First-principles data

Crystal, Symmetry, System, Theory, Remark, Result, measured
Br4CdHg, P-4m2, "+2% biaxial strain in the (001) plane, other dimensions held", PBE+D3(BJ), without LO-TO splitting, maximum zone-center phonon frequency (no LO-TO splitting) 181 cm⁻¹, -
Hf5S6Se4, P-3m1, P-3m1 order with 20% unlike pairs, LDA, doubtful: it includes the strain energy of another functional's geometry, relative energy vs. P3m1 ordering 0.005 meV per atom, -
magnesium metasilicate (MgSiO3), C2/m, -1% biaxial strain in the (001) plane, GGA-PBEsol, -, cell length a 10.58 Å; unit-cell edge length b 2.773 Å; lattice parameter c 6.361 Å; crystal density 3.684 g/cm^3; average distance from each atom to its closest neighbor 1.772 Å; minimum distance from Si to its nearest neighbors 1.620 Å, "unstrained MgSiO3 (orthoenstatite, Pbca): density 3.204 g/cm³ (calculated from X-ray cell)"
cubic K2TeCl6, Fm-3m, -, r²SCAN, -, hole effective mass mh* harmonically averaged over directions 1.828 m0, -
GeO6PbW, P2, -, GGA-PBE, doubtful, hole effective mass mh* harmonically averaged over directions 3.117 m0, -
GaInP2, Pmn21, +1.5% shear strain between [001] and [100], GGA-PBEsol, -, strain energy per atom 0.515 meV per atom; shear stress 0.486 GPa, -
IrRu3, Cmmm, at 4 GPa, GGA-PBEsol, -, magnetic moment 0.5 Bohr magnetons per atom, -
CNV2, P-3m1, +2% uniaxial strain along [0001], GGA-PBEsol, -, volume per atom 9 Å³ per atom, -
B2CoNi, Pmn21, -1% uniaxial strain along [100], GGA-PBE, -, volume per atom 8 Å³ per atom, -
Mg2Pb, Fm-3m, +1.5% biaxial strain in the (001) plane, r²SCAN, -, wavenumber of the lowest-lying optical phonon at the Brillouin zone centre (negative if imaginary) 169.1 cm⁻¹, -
B2NP, P-3m1, at 3 GPa, r²SCAN+rVV10, -, density of electronic states g(E) within roughly 0.2 eV on either side of the Fermi level 0.088 states/eV per atom, -
AsNb4P3, Pmm2, +1.5% uniaxial strain along [010], GGA-PBE, doubtful, density of electronic states g(E) within roughly 0.2 eV on either side of the Fermi level 0.139 states/eV per atom, -
tantala (Ta2O5), Pmmn, +2.25% biaxial strain in the (001) plane, PET-MAD-S 1.6 (machine-learned potential), -, volume per atom 14 Å³ per atom, unstrained Ta2O5 (Pmmm): volume 12.73 Å³/atom (diffraction)
CZTSe (Cu2ZnSnSe4), I-42m, +1.5% biaxial strain in the (100) plane, GGA-PBE, without LO-TO splitting, maximum zone-center phonon frequency (no LO-TO splitting) 210 cm⁻¹, "unstrained Cu2ZnSnSe4 (I-4): highest zone-centre phonon 236 cm⁻¹ (powder, Raman)"
Au9InSn2, P2, -, r²SCAN, -, minimum distance from In to its nearest neighbors 2.883 Å; d_max from In to its first coordination shell 3.117 Å, -
CaIn2Si2, P4mm, "+3% biaxial strain in the (001) plane, other dimensions held", PBE+D3, -, strain energy per atom 15.47 meV per atom; average in-plane stress (tensile positive) 2.820 GPa, -
O4SnZr, C2, +1.5% biaxial strain in the (001) plane, GGA-PBEsol, -, theoretical direct band gap 2.602 eV, -
Al2O5Sn, P-1, -0.8% biaxial strain in the (001) plane, SevenNet-l3i5 (machine-learned potential), -, volume per atom 11 Å³ per atom, -
orthorhombic BVO, -, -, GGA-PBE, -, cell length a 5.078 Å; unit-cell edge length b 12.09 Å; lattice parameter c 5.389 Å; crystal density 6.506 g/cm^3; average distance from each atom to its closest neighbor 1.832 Å, "a = 5.06, b = 12.02, c = 5.332 Å (diffraction, on the paper's own axes), density 6.69 g/cm³ (pucherite)"
Ru3Si, Fm-3m, on the lattice of Fe3Si, r²SCAN, -, theoretical band gap 0.0 eV, -
MnAu, Pm-3m, -, GGA-PBE, not the ground state, heat of formation 0.0 eV atom⁻¹, -
potassium hexachlorotitanate (K2TiCl6), P21/c, -, HSEsol, -, theoretical band gap 3.5 eV, -
hexagonal WSi2, P6222, -, LDA, -, compression modulus 246 GPa, WSi2 (I4/mmm): bulk modulus 222 GPa
titania (TiO2), Fd-3m, -0.8% uniaxial strain along [001], GGA-PBE, -, strain energy per atom 0.196 meV per atom; uniaxial tensile stress (negative in compression) -0.271 GPa, -
NbO5Ta, Pm, +1% biaxial strain in the (001) plane, GGA-PBE, doubtful, hole effective mass mh* harmonically averaged over directions 2.134 m0, -
quartz (silicon dioxide), P3221, +2% uniaxial strain along [0001], Vashishta (force field), -, volume per atom 13 Å³ per atom, unstrained SiO2 (P3221): volume 13.03 Å³/atom (diffraction)
Ge3N8Si3, Pm, +2% biaxial strain in the (100) plane, GGA-PBE, -, d_max from Ge to its first coordination shell 1.893 Å; out-of-plane strain ε⊥ for the (100) orientation -1.594 %, -
InN2Sc, P4/mmm, +2.4% uniaxial strain along [110], r²SCAN, -, wavenumber of the lowest-lying optical phonon at the Brillouin zone centre (negative if imaginary) 128.4 cm⁻¹, -
BiSbSe2Te, R3m, -, PBE+D3(BJ), -, wavenumber of the lowest-lying optical phonon at the Brillouin zone centre (negative if imaginary) 50.09 cm⁻¹, -
CrMoN2, P-3m1, -, GGA-PBE, doubtful, compression modulus 347 GPa, -
In3AlN4, Pm, +2% uniaxial strain along [100], GGA-PBEsol, -, strain energy per atom 3.732 meV per atom; uniaxial tensile stress (negative in compression) 4.401 GPa, -
CuPt-ordered GaInSb2, -, +1% biaxial strain in the (0001) plane, LDA, -, volume per atom 31 Å³ per atom, -